First-principles data

r2SCAN predicts that Pd2Si5GeP4 in P1, #1 (-4.5% uniaxial strain along [010]) has an E_strained − E_unstrained of 21.41 meV atom⁻¹ and an applied uniaxial stress (σ > 0 for tension) of -8.694 GPa. WC gives CuCr5Se8 in F-43m, #216 (+2.4% biaxial strain in the (001) plane) a density of states within about 0.4 eV of the Fermi energy of 0.297 states/eV per atom, a spin polarisation of the electronic states near the Fermi level of 90.98 % and a maximum site-projected spin moment of 3.482 μB. PBEsol predicts that Rb2NaSbO4 in I-4, #82 has a K0 of 31 GPa. HSE06 predicts that RaSrSTe in P2_1/m, #11 (Pm order with 50% unlike pairs) has a calculated density of 5.377 g/cc and an average nearest-neighbor distance ⟨dNN⟩ of 3.208 Å. r2SCAN predicts that Mg3P2O8 in Cmce has a calculated Eg of 5.96 eV. SevenNet-0 (machine-learned potential) predicts that HgBiP in R3m (remark: doubtful: it relaxed to a cell whose proportions differ from the given one's by over 8%) has a formation energy of 0.17 eV per atom. HSE06 gives YInCu2O2Se2 in P4mm, #99 (remark: doubtful: it includes the strain energy of another functional's geometry) a formation energy of -1.44 eV per atom. r2SCAN gives wolframite-type MgWO4 in P2/c, #13 a volume of 10.9 Å3/atom. Experiment gives it a volume of 10.98 Å³/atom (diffraction).